DFT results

According to PBEsol, ZnS (space group P6₃/mmc) has a density ρ of 3.556 g/cm^3, an average nearest-neighbour interatomic distance of 2.237 Å, a length of lattice vector a of 3.849 Å, a lattice parameter c of 21.28 Å and a mean first-shell distance at the Zn site of 2.358 Å. Measurements on ZnS (wurtzite, P63mc) find a density of 4.1 g/cm³ (300 K).
According to LDA, alpha-GeSe (space group Pnma) (-0.75% uniaxial strain along [001]) (remark: doubtful) has an orientationally averaged effective hole mass (harmonic average) of 1.391 m₀.
At the PBEsol level, BaB₂S₄ (space group Cc) (+1.2% biaxial strain in the (100) plane) shows an average volume per atom of 21 A^3/atom. In experiments on unstrained BaB2S4 (Cc), the volume is 20.99 Å³/atom (diffraction).
According to PBE, FeNiB₂ (space group Pmn2₁) has a length of lattice vector a of 3.073 Å, a b-axis length of 5.201 Å, a lattice parameter c of 3.963 Å, a density ρ of 7.140 g/cm^3, an average nearest-neighbour interatomic distance of 1.967 Å and a shortest Ni–neighbor distance in the first coordination shell of 2.137 Å.
At the LDA level, Mg₄CdNiO₆ (space group P2/m) shows a largest atomic spin magnetic moment of 1.510 μB.
According to LDA, Sn₂CO (space group R3̄m) has a near-Fermi-level density of states (DOS, window half-width ≈ 0.2 eV) of 0.381 states/eV per atom and an average vF of 6.180 10⁵ m/s.
At the PBEsol level, ZrGeSiN₄ (space group Pm) shows a density ρ of 4.611 g/cm^3, an average nearest-neighbour interatomic distance of 1.826 Å, a length of lattice vector a of 7.760 Å, a b-axis length of 3.141 Å, a lattice parameter c of 7.989 Å and a β angle of the conventional unit cell of 113.5 deg.
According to CHGNet 0.3.0 (machine-learned potential), NaMgBO₃ (space group C2/c) (-1% uniaxial strain along [100]) has an average volume per atom of 10 A^3/atom. When unstrained NaMgBO3 (C2/c) is measured, the volume is 10.02 Å³/atom (295 K, diffraction).